Simulation summary

tetragonal pentamolybdenum trisilicide | PBEsol | volume per atom 14.1 Å³ per atom [observed: volume 14.17 Å³/atom (diffraction)]
Cd1 S4 Se1 Zn4 in R3m, -1.2% uniaxial strain along [11-20] | MACE-MPA-0 (machine-learned potential) | volume per atom 22.0 Å³ per atom
K2TaNbO6 in Pm, -1.5% biaxial strain in the (001) plane | PBEsol | volume per atom 12.6 Å³ per atom
wurtzite indium(III) phosphide, +3% uniaxial strain along [0001] | PET-OMat-S (machine-learned potential) | volume per atom 26.9 Å³ per atom [observed: unstrained InP (F-43m): volume 25.03 Å³/atom (diffraction)]
O5 Ru1 W1 in Amm2 | PET-OMat-S (machine-learned potential) | volume per atom 13.4 Å³ per atom
rocksalt tin monoarsenide in Fm-3m, at 4 GPa | r2SCAN | volume per atom 22.6 Å³ per atom
Cd1 Cs1 Sb1 in P4/nmm | r2SCAN+D4 | volume per atom 36.5 Å³ per atom
MnO2 in Pnnm | PBEsol | volume per atom 9.0 Å³ per atom [observed: MnO2 (P42/mnm): volume 9.26 Å³/atom (diffraction)]
Hf1 Mo1 P2 in Imm2, -2.4% uniaxial strain along [100] | PET-OMat-S (machine-learned potential) | volume per atom 16.0 Å³ per atom
As1 Ga2 In1 Sb2 in I-4m2 | r2SCAN | volume per atom 28.6 Å³ per atom
Al1 N4 Ti3 in Pm-3m | SevenNet-l3i5 (machine-learned potential) | volume per atom 9.4 Å³ per atom
Co3 Li1 Na2 O6 in C2/m, +1.5% biaxial strain in the (001) plane | PET-OMat-S (machine-learned potential) | volume per atom 9.3 Å³ per atom
ordered EuCd₀.₅Zn₀.₅ in P4/mmm, at 3 GPa | PET-OMat-S (machine-learned potential) | volume per atom 26.2 Å³ per atom
ordered Hf₀.₅Zr₀.₅N in C2/m, +1.6% biaxial strain in the (010) plane | PBEsol | volume per atom 11.8 Å³ per atom
B1 F4 In1 Se1 in F-43m | PBE | volume per atom 14.5 Å³ per atom
C3 Hf4 Si1 in P6₃/mmc | PET-MAD-S 1.6 (machine-learned potential) | volume per atom 14.0 Å³ per atom
B6 Cr1 Mg2 in P6/mmm | PBE | volume per atom 8.9 Å³ per atom
Ge1 N4 O2 Si2 Zr1 in P1 | MACE-MPA-0 (machine-learned potential) | volume per atom 14.3 Å³ per atom
corundum-type Mg₄Ta₂O₉ in P-3c1 | SevenNet-0 (machine-learned potential) | volume per atom 11.1 Å³ per atom [observed: volume 10.82 Å³/atom (diffraction)]
CsLuC2O6 in C2/c, at 5 GPa | PBEsol | volume per atom 12.7 Å³ per atom
Ge1 S6 Sr1 Te1 in P-31m | PET-OMAD-S (machine-learned potential) | volume per atom 24.3 Å³ per atom
ZrVH3 in Cmcm | MACE-MPA-0 (machine-learned potential) (remark: doubtful: it relaxed to a cell whose proportions differ from the given one's by over 8%) | volume per atom 8.9 Å³ per atom
cubic vanadium monocarbide | rSCAN | volume per atom 8.9 Å³ per atom [observed: volume 9.14 Å³/atom (diffraction)]
2H-carborundum, started as wurtzite | PBE | volume per atom 10.7 Å³ per atom [observed: volume 10.34 Å³/atom (diffraction)]